Simulation summary

[r²SCAN] monoclinic NbPt₂Se₄STe in Cm, monoclinic: theoretical density = 7.690 g cm⁻³, mean nearest-neighbour (NN) spacing = 2.502 Å, a = 13.94 Å, b = 3.626 Å, c-axis length = 8.533 Å, cell angle beta (conventional cell) = 106.2 °
[r²SCAN] cubic In₂Sn in Fm-3m, cubic: theoretical density = 6.264 g cm⁻³, mean nearest-neighbour (NN) spacing = 3.107 Å, a = 7.175 Å, average Sn-site bond length (8 nearest neighbors) = 3.107 Å
[PBEsol] tetragonal Pb₂Cu₂CoO₂S₂ in I4/mmm, tetragonal: theoretical density = 8.367 g cm⁻³, mean nearest-neighbour (NN) spacing = 2.266 Å, a = 3.780 Å, c-axis length = 19.36 Å, average Pb-site bond length (4 nearest neighbors) = 2.628 Å
[r²SCAN] tetragonal K₂NiH₄ in I4/mmm, tetragonal: theoretical density = 1.948 g cm⁻³, mean nearest-neighbour (NN) spacing = 1.883 Å, a = 5.682 Å, c-axis length = 7.440 Å, average K-site bond length (8 nearest neighbors) = 2.780 Å
[PBEsol] rhombohedral Mg₅ZnSSe₅ in R3, rhombohedral: theoretical density = 3.412 g cm⁻³, mean nearest-neighbour (NN) spacing = 2.467 Å, a = 7.186 Å, c-axis length = 20.04 Å, average Zn-site bond length (4 nearest neighbors) = 2.452 Å
[PBEsol] Mn2Pd3Al in P4mm, spins alternating (110) planes: theoretical density = 8.839 g cm⁻³, mean nearest-neighbour (NN) spacing = 2.573 Å
[PBEsol] hexagonal Y₃CoGaS₇ in P6₃, hexagonal: theoretical density = 4.453 g cm⁻³, mean nearest-neighbour (NN) spacing = 2.394 Å, a = 9.380 Å, c-axis length = 6.066 Å, average Ga-site bond length (4 nearest neighbors) = 2.249 Å; vs experiment: a = 9.547 Å (powder XRD)
[HSE06] rhombohedral Ba₂AsBr in R-3m, rhombohedral: theoretical density = 4.572 g cm⁻³, mean nearest-neighbour (NN) spacing = 3.320 Å, a = 4.775 Å, average As-site bond length (6 nearest neighbors) = 3.242 Å